Simulation summary

[vdW-DF3-opt2] Li3 Nb1 Se1 Te3 (space group #160): reciprocal of the direction-averaged inverse hole effective mass = 0.997 m_0
[PBEsol] Co1 Ni2 Ti1 (space group #123), biaxial ε∥ = +1%, (001) plane: D(E) averaged from about 0.2 eV below to about 0.2 eV above EF = 0.831 states/eV per atom, average Fermi velocity = 1.985 10⁵ m/s, spin polarisation of the electronic states near the Fermi level = -56.13 %, largest local magnetic moment (spin contribution) = 0.556 μB, magnetocrystalline anisotropy energy (positive for an easy axis) = -0.006 meV/atom, MAE per unit volume (positive for easy-axis anisotropy) = -0.085 MJ/m³
[vdW-DF-C09] Pb2SnHgTe4 (space group Cmmm) (remark: doubtful: it includes the strain energy of another functional's geometry): formation energy = -0.3 eV atom⁻¹
[r2SCANh] Mg2Cd2SeTe3 (space group Amm2): lowest photon energy hν with α ≥ 10 μm⁻¹ = 3.432 eV, reflectance at 589 nm = 19.49 %, real part of the complex refractive index at 589 nm = 2.581, extinction coefficient at 589 nm = 0.001, real part of the complex refractive index at 193 nm = 2.093, extinction coefficient at 193 nm = 1.816
[r2SCAN] WPd3Cu2 (space group P4/mmm), -2% biaxial strain in the (001) plane: lattice strain perpendicular to the (001) planes = 2.921 %
[r2SCAN] LaMnAl6 (space group P4/mmm): atomic volume = 20 Å^3/atom
[r2SCAN+D3(BJ)+SOC] A15 V₃Pd: atomic volume = 13 Å^3/atom [experiment: volume = 14.07 Å³/atom (diffraction)]
[HSE06] Ca2 O4 Sn1 (space group #55): maximum first-shell Ca–neighbour separation r_max = 2.792 Å
[r2SCAN] orthorhombic BeSiN₂ (space group #33), biaxial ε∥ = -1.5%, (001) plane: atomic volume = 8 Å^3/atom [experiment: unstrained BeSiN2 (Pna21): volume = 8.36 Å³/atom (diffraction)]
[r2SCAN+D4+SOC] C₁₈H₁₂N₄ (space group #2) (remark: doubtful: it includes the strain energy of another functional's geometry): formation energy = 0.1 eV atom⁻¹
[PBEsol] VRu3 (space group P63/mmc), +5.4% shear strain between [0001] and [11-20]: D(E) averaged from about 0.2 eV below to about 0.2 eV above EF = 1.329 states/eV per atom, strain energy = 14.22 meV/atom, stress in shear = 6.343 GPa
[r2SCAN] Fe1 Ni1 Pt1 Rh1 (space group #47): atomic volume = 13 Å^3/atom
[PET-OMAD-S (machine-learned potential)] Au1 Bi1 Mg1 (space group #194) (remark: without LO-TO splitting): highest-frequency Γ mode without LO–TO splitting = 258 1/cm
[HSE06] Cs2Eu2AsSb (space group P4mm) (remark: doubtful: it includes the strain energy of another functional's geometry): formation energy = -0.9 eV atom⁻¹
[PBEsol+SOC] UAsSe (space group P4/nmm): net magnetic moment μ = 0.6 μB per atom [experiment: saturation moment per atom = 0.43 μB (4.2 K, spontaneous moment from easy-axis magnetisation)]
[r2SCAN] Cr (space group Im-3m), +6.75% shear strain between [001] and [110]: D(E) averaged from about 0.2 eV below to about 0.2 eV above EF = 0.631 states/eV per atom, average Fermi velocity = 5.596 10⁵ m/s
[AM05] Bi2 K2 Li1 Rb3 (space group #166) (remark: doubtful: it includes the strain energy of another functional's geometry): formation energy = -0.3 eV atom⁻¹
[BEEF-vdW] N (space group #15), under 6 GPa pressure: atomic volume = 15 Å^3/atom
[r2SCAN] Cu1 Ga2 P1 S2 (space group #119), uniaxial ε_[001] = +4.5%, ε⊥ = 0: effective mass of electrons = 0.15 m_0
[GW (G0W0 from PBE)] 3C-SiC (space group #216), +2% equibiaxial strain in (111), other strain components zero: computed band gap = 2.1 eV [experiment: unstrained SiC (3C, F-43m): band gap = 2.3 eV (indirect)]
[r2SCAN+D3(BJ)] C₂H₆Cl₅SeTa (space group #36), biaxial ε∥ = +2%, (001) plane: atomic volume = 18 Å^3/atom
[r2SCAN+D3(BJ)] C6H6S6 (space group P21/c), at 6 GPa: atomic volume = 11 Å^3/atom [experiment: C6H6S6 (P21/c) at ambient pressure: volume = 14.51 Å³/atom (293 K, diffraction)]
[r2SCAN] Al1 N2 Nb3 (space group #194): density = 7.036 g/cm3, mean nearest-neighbour distance = 2.293 Å, a-axis lattice constant = 3.087 Å, c lattice constant = 19.09 Å, average distance from the Nb site to its first coordination shell = 2.182 Å
[r2SCAN] In2 N1 Sb1 (space group #160), shear strain of +3% between the [0001] and [11-20] directions: mean nearest-neighbour distance = 2.349 Å, min. Sb–1NN distance = 2.749 Å, maximum first-shell Sb–neighbour separation r_max = 2.920 Å
[HSE06+BSE] Br2 Cs1 H1 (space group #140), shear strain of +1.5% between the [110] and [001] directions: ground-state direct-exciton binding energy = 0.842 eV, refractive index n at 589 nm with electron-hole interaction = 1.853
[HSE06] Ge2 Nb1 Ta2 (space group #127): formation energy = -0.4 eV atom⁻¹
[PET-OMAD-S (machine-learned potential)] Ge1 O8 Zr3 (space group #121), uniaxial [001] strain of -0.8%: strain energy = 0.618 meV/atom, uniaxial stress (tension positive) = -2.306 GPa
[r2SCAN] CmO₂ (space group #225), biaxial ε∥ = -0.5%, (111) plane: atomic volume = 13 Å^3/atom
[r2SCAN] rock-salt NiO, biaxial ε∥ = -0.8%, (001) plane (remark: not the ground state): density = 6.820 g/cm3, mean nearest-neighbour distance = 2.078 Å, min. Ni–1NN distance = 2.078 Å, maximum first-shell Ni–neighbour separation r_max = 2.106 Å, lattice strain perpendicular to the (001) planes = 0.554 % [experiment: unstrained NiO (cubic, Fm-3m): density = 6.67 g/cm³ (298 K)]
[r2SCAN] RbMnGeO4 (space group Pna21): largest local magnetic moment (spin contribution) = 3.720 μB
[LAK] Lu1 Mg2 O6 Sb1 (space group #146) (remark: doubtful: the cell isn't fully relaxed): formation energy = -2.8 eV atom⁻¹
[r2SCAN] beta-HgS (space group #216), uniaxial ε_[111] = -3.6%, ε⊥ = 0: strain energy = 9.529 meV/atom, uniaxial stress (tension positive) = -3.200 GPa